hexagonal Mn3Sn: theory against experiment

C44
- calculated, r²SCAN: 46.1 GPa
- calculated, MACE-MPA-0 (machine-learned potential): 40.86 GPa
- calculated, HSE06: 56.16 GPa
- calculated, PBEsol: 66 GPa
- lab: 52 GPa (hexagonal kagome, antiferromagnetic, single crystal, 300 K, resonant ultrasound spectroscopy)

C33
- calculated, r²SCAN: 150.9 GPa
- calculated, HSE06: 120.8 GPa
- calculated, MACE-MPA-0 (machine-learned potential): 170.9 GPa
- calculated, PBEsol: 347.3 GPa
- lab: 165.3 GPa (hexagonal kagome, antiferromagnetic, single crystal, 300 K, resonant ultrasound spectroscopy)

Bulk modulus
- calculated, HSE06: 62.54 GPa
- calculated, r²SCAN: 76 GPa
- calculated, MACE-MPA-0 (machine-learned potential): 81.55 GPa
- calculated, PBEsol: 172.1 GPa
- lab: 64.5 GPa (hexagonal kagome, antiferromagnetic, single crystal, 300 K, resonant ultrasound spectroscopy)

Band gap
- calculated, WC: 0.00 eV
- calculated, r²SCAN: 0.00 eV
- calculated, PBEsol+DMFT: 0.00 eV
- calculated, HSE12: 0.00 eV
- calculated, PBEsol+SOC: 0.00 eV
- calculated, v2-sregTM: 0.00 eV
- calculated, rev-vdW-DF2: 0.00 eV
- calculated, PBEsol: 0.00 eV
- calculated, SCAN: 0.00 eV
- calculated, r2SCAN+rVV10: 0.00 eV
- calculated, HSEsol: 0.00 eV
- calculated, HSE03: 0.00 eV
- calculated, HSE06: 0.00 eV
- calculated, LDA: 0.00 eV
- lab: 0 eV (a metal, no gap)

Lattice constant c
- calculated, r²SCAN: 4.602 Å
- lab: 4.533 Å (Ni3Sn (D0_19) type, Mn-saturated at 490-640 C, X-ray diffraction)

Lattice constant a
- calculated, r²SCAN: 5.757 Å
- lab: 5.66 Å (Ni3Sn (D0_19) type, single-phase alloy near 21.4 at.% Sn, X-ray diffraction)
- lab: 5.665 Å (Ni3Sn (D0_19) type, Mn-saturated at 490-640 C, X-ray diffraction)
- lab: 5.674 Å (Ni3Sn (D0_19) type, Sn-saturated at 475-635 C, X-ray diffraction)
- lab: 5.676 Å (Powder XRD of crushed crystals)